[AM05] Li3Cu (Pm-3m) (remark: doubtful: it includes the strain energy of another functional's geometry): enthalpy of mixing ΔH_mix with respect to pure Fm-3m lithium and Fm-3m copper = 97.04 meV per atom
[r2SCAN meta-GGA] Hf2Ge (I4/mcm) (remark: doubtful: the k-mesh, or the interpolation on it, may be too coarse): density of electronic states g(E) within roughly 0.2 eV on either side of the Fermi level = 0.325 states/eV per atom
[DFT (PBEsol)] NbZr2CN2 (P3m1): elastic tensor component C33 = 465.4 GPa, elastic tensor component C44 = 207.3 GPa, directionally averaged bare plasma frequency = 6.498 eV, unscreened plasma energy in the basal plane = 6.602 eV, ħω_p,c = 6.287 eV, ⟨ρλ⟩ (orientational average) = 9.358 10⁻¹⁶ Ω m²
[PBEsol0] ordered RbI0.25Cl0.75 (Pm-3m): calculated band gap = 6.15 eV
[DFT (PBEsol)] beta-sodium azide: formation energy = -0.16 eV per atom; vs expt.: formation enthalpy = 21.71 kJ/mol, or 0.05625 eV/atom (298 K)
[DFT (PBEsol)] YGa2 (P6/mmm): ρ_calc = 6.253 g/cm³, average distance from each atom to its closest neighbor = 2.649 Å, a-axis lattice constant = 4.163 Å, unit-cell edge length c = 4.041 Å, ⟨d⟩ from the Ga site to its 3 NNs = 2.403 Å; vs expt.: a = 4.2, c = 4.1 Å
[DFT (PBEsol)] Ti2CN (P4/mmm), with the lattice vectors of Zr2CN: basal-plane resistivity scaling figure of merit (ρ0λ) = 10.93 10⁻¹⁶ Ω m², bulk resistivity × MFP, c direction = 10.33 10⁻¹⁶ Ω m²
[PET-OMAD-S (machine-learned potential)] KMgSb (P4/nmm): bulk modulus B = 23 GPa
[DFT (PBEsol)] 2H-carborundum (P63mc): Hill-averaged shear modulus GH = 184.7 GPa, Young's modulus E in the Hill approximation = 434.2 GPa, elastic tensor component C11 = 504.3 GPa, elastic tensor component C12 = 111.0 GPa, elastic tensor component C13 = 57.41 GPa; vs expt.: SiC (phase not stated): Young's modulus = 450 GPa (ceramic, 298 K); SiC (α, P63mc): shear modulus = 177 GPa (ceramic, sintered)
[PET-OMAD-S (machine-learned potential)] zinc-blende GaP (F-43m): orientation-averaged phonon thermal conductivity at 300 K = 99.10 W m-1 K-1, average κL at 300 K (isotopically pure) = 110.4 W m-1 K-1; vs expt.: thermal conductivity = 77 W/(m K) (300 K, handbook value)
[DFT (PBEsol)] Cr3Si-type V3Co, with the lattice vectors of V3Ir: average distance from each atom to its closest neighbor = 2.434 Å, ⟨d⟩ from the Co site to its 12 NNs = 2.644 Å
[DFT (PBE)] pyrite ferrous disulfide, pressurized to 5 GPa (remark: doubtful): direction-averaged hole mass mh (harmonic mean) = 3.084 mₑ
[PET-MAD-S 1.6 (machine-learned potential)] cubic zinc thioindate (Fd-3m): orientation-averaged phonon thermal conductivity at 300 K = 6.323 W m-1 K-1, average κL at 300 K (isotopically pure) = 6.348 W m-1 K-1
[DFT (PBEsol)] AgCu2Al (P-6m2): formation energy = 0.21 eV per atom
[PET-OMat-S (machine-learned potential)] ordered Ga0.5In0.5P (P3m1): formation energy = -0.29 eV per atom
[DFT (PBEsol)] BiIn2 (Fm-3m) (remark: without LO-TO splitting): maximum zone-center phonon frequency (no LO-TO splitting) = 91 cm⁻¹
[HSE06@PBE] BGaP2 (R3m): calculated lowest direct band-gap energy E_dir = 2.099 eV
[PET-OMAD-S (machine-learned potential)] rutile SnO2 (P42/mnm), started as Pnnm: volume = 12.2 Å³/atom; vs expt.: volume = 11.91 Å³/atom (diffraction)
[DFT (PBEsol)] AgAl3 (Pm-3m) (remark: without LO-TO splitting): maximum zone-center phonon frequency (no LO-TO splitting) = 287 cm⁻¹
[PET-OMat-S (machine-learned potential)] CuNiAl3 (P3m1): formation energy = -0.43 eV per atom
[rev-vdW-DF2] graphite (carbon) (P63/mmc), pressurized to 2 GPa: a-axis lattice constant = 2.461 Å, unit-cell edge length c = 6.337 Å, ρ_calc = 2.400 g/cm³, average distance from each atom to its closest neighbor = 1.421 Å, distance from carbon to the closest atom in its first coordination shell = 1.421 Å, longest C–neighbour distance in the first coordination sphere = 1.421 Å; vs expt.: C (graphite, P63/mmc) at ambient pressure: a = 2.46, c = 6.69 Å (293 K); C (hexagonal diamond (lonsdaleite, 2H), P63/mmc) at ambient pressure: density = 3.52 g/cm³ (theoretical density from lattice constants)
[DFT (PBEsol)] YGaN2 (P-4m2), biaxially strained by -2% in the (001) plane: direction-averaged hole mass mh (harmonic mean) = 1.319 mₑ, Hill-averaged shear modulus GH = 26.12 GPa, Young's modulus E in the Hill approximation = 73.96 GPa, elastic tensor component C11 = 245.6 GPa, elastic tensor component C12 = 63.65 GPa
[SCAN] CaPd2Ge2 (I4/mmm): density of electronic states g(E) within roughly 0.2 eV on either side of the Fermi level = 0.486 states/eV per atom
[DFT (PBEsol)] TiNi2Al (Fm-3m): density of electronic states g(E) within roughly 0.2 eV on either side of the Fermi level = 0.855 states/eV per atom, average electron speed at the Fermi level = 2.885 10⁵ m/s, Hill-averaged shear modulus GH = 71.75 GPa, Young's modulus E in the Hill approximation = 190.0 GPa, elastic tensor component C11 = 233.8 GPa, elastic tensor component C12 = 152.9 GPa; vs expt.: TiNi2Al (phase not stated): Young's modulus = 262.3 GPa (reaction phase in brazed joint, nanoindentation)